Calculated properties

With r2SCAN meta-GGA, we obtain for the barium tungsten fluoride BaWF8 (P4nc, #104) a magnetic moment of 0.00 μB per atom.

Calculations on FeAl2VO6 (R3) with r2SCAN+U yield a maximum local magnetic moment of 3.87 Bohr magnetons, a magnetization of 0.37 T and an energy advantage of parallel spin alignment over the best alternative arrangement of -115 meV per magnetic atom.

With derived from the RPA on the spins' coupling (on r2SCAN+U's orbitals), we obtain for Fe3O3(OH)3·H2O (P21) a RPA energy of the ferromagnetic state relative to the most stable antiparallel order of 168 meV per magnetic atom.

With r2SCAN meta-GGA, we obtain for tetragonal BaCoS2 (P4/nmm) a maximum local magnetic moment of 2.20 Bohr magnetons, a magnetization of 0.00 T, an unsigned degree of spin polarisation at EF of 0.00 % and an energy advantage of parallel spin alignment over the best alternative arrangement of -120.9 meV per magnetic atom. In experiments on it, the ordered moment is 3 μB (for Co, roughly, by neutron diffraction, on a powder).

With r2SCAN+U+rVV10, we obtain for BiNi2TiO6 (R3) (remark: the magnetic order is undecided) a maximum local magnetic moment of 1.69 Bohr magnetons, a magnetization of 0.00 T and an energy advantage of parallel spin alignment over the best alternative arrangement of -12 meV per magnetic atom.

Calculations on YMg2O2(PO4) (P212121, #19) with r2SCAN+rVV10 yield an E_f of -3.13 eV/atom.

With PET-MAD, harmonic, on a structure that the potential relaxed and DFT didn't, we obtain for the aluminum tungsten oxide Al2WO5 (P21/c, #14) a wavenumber of the lowest-lying q = 0 optical phonon computed with an ML potential (negative for an unstable mode) of 61 cm^-1, a highest Γ-point phonon frequency without LO-TO splitting (machine-learning potential) of 875 cm^-1, a lowest vibrational wavenumber among modes that double the unit cell (machine-learned force field, negative when imaginary) of 29 cm^-1, a largest imaginary phonon frequency from a machine-learning potential (given as negative, 0 if none) of 0 cm^-1, a phonon ω_max (MLIP) of 875 cm^-1 and a ⟨ωph⟩ (ML potential) of 441 cm^-1.

Calculations on the chromium silver germanide CrAgGe2 (Amm2, #38) with r2SCAN meta-GGA yield an E_f of 0.04 eV/atom.